Simulation summary

Within r2SCAN with spin–orbit coupling, electrons in Sr3AlAs3 in Cmce is found to have a Seebeck coefficient at 900 K (doping 1e+18 per cm³) of -591 μV/K, a Seebeck coefficient at 900 K (doping 1e+19 per cm³) of -396 μV/K, a Seebeck coefficient at 900 K (doping 1e+20 per cm³) of -214 μV/K and a Seebeck coefficient at 900 K (doping 1e+21 per cm³) of -83 μV/K.
Within r2SCAN+U, Zn2MnTa2O8 in C2/c is found to have a rms displacement at 298 K (Ta, a) of 0.068 Å, a rms displacement at 298 K (Ta, b) of 0.066 Å, a rms displacement at 298 K (Ta, c) of 0.061 Å, a rms displacement at 298 K (O, a) of 0.087 Å, a rms displacement at 298 K (O, b) of 0.081 Å and a rms displacement at 298 K (O, c) of 0.080 Å.
K2Mn3V2O8(CO3) in P63/m (at 600 K) was studied in r2SCAN+U, where its frequency below which heat is carried (50%) equals 64 cm-1 and its frequency below which heat is carried (90%) equals 252 cm-1.
Within r2SCAN and r2SCAN+rVV10, K5CuSb2 in R-3m is found to have a static dielectric constant of 12.1.
trigonal TlAgHfCl6 in P-31c was studied in r2SCAN+rVV10, where its energy above hull equals 46 meV/atom, its cohesive energy equals 3.86 eV/atom, its density equals 4.45 g/cm³ and its formation energy with spin-orbit coupling equals -1.607 eV/atom.
Within r2SCAN with spin–orbit coupling, cubic perovskite CsYbF3 in Pm-3m (remark: The undoped crystal's own electrons and holes change the coefficient by 10 μV/K or more up to 10²¹ per cm³ at 300 K, up to 10²¹ at 600 K and up to 10²¹ at 900 K, and the second set's often at heavier doping and lower temperature too. Those values, of which some even have their sign reversed, hang on the gap, and on giving electrons and holes the same relaxation time. r2SCAN can close a real gap. HSE06 gives these bands a gap of 1.18 eV; The holes are so heavy that they may hop rather than move in bands, which the calculation assumes) is found to have a undoped conductivity over relaxation time (300 K) of 33 ×10¹⁸ per Ω m s, a undoped conductivity over relaxation time (600 K) of 45 ×10¹⁸ per Ω m s and a undoped conductivity over relaxation time (900 K) of 55 ×10¹⁸ per Ω m s.
Within r²SCAN, monoclinic NaNd2IrO6 in P21/c (at 300 kelvin) is found to have a lattice thermal conductivity within one 100 nm grain (a) of 2.1 W/(m K), a lattice thermal conductivity within one 100 nm grain (b) of 2.4 W/(m K) and a lattice thermal conductivity within one 100 nm grain (c) of 2.1 W/(m K).
Within r2SCAN+rVV10, orthorhombic Sr2GeSe2S2 in Ama2 is found to have a nearest neighbours (Ge–S) of 2.22 Å, a nearest neighbours (Ge–Se) of 2.36 Å and a nearest neighbours (Sr–S) of 2.87 Å.
AgCdGaTe3 in Cm was studied in r2SCAN+rVV10, where its highest mode slope equals 6.0 cm-1/GPa, its highest mode Gruneisen parameter equals 1.26, its least Gruneisen parameter of modes from 50 cm-1 equals -0.2 and its bulk modulus equals 46 GPa.
Within r2SCAN+rVV10, monoclinic MnIn2Se2S2 in C2 is found to have a mean phonon frequency (Mn) of 162 cm-1, a mean phonon frequency (In) of 124 cm-1, a mean phonon frequency (Se) of 145 cm-1 and a mean phonon frequency (S) of 240 cm-1.
orthorhombic BaCaMgBi2 in Cmc21 (at 600 kelvin) was studied in r2SCAN+rVV10, where its lattice thermal conductivity within one 100 nm grain (a) equals 0.98 W/(m K), its lattice thermal conductivity within one 100 nm grain (b) equals 0.73 W/(m K) and its lattice thermal conductivity within one 100 nm grain (c) equals 0.58 W/(m K).
orthorhombic K2SO4 was studied in r²SCAN (remark: without LO-TO splitting), where its highest zone-center phonon equals 1164 cm-1. As measured, K2SO4 (Pnma) has a highest zone-centre phonon of 1146 cm⁻¹ (powder, Raman).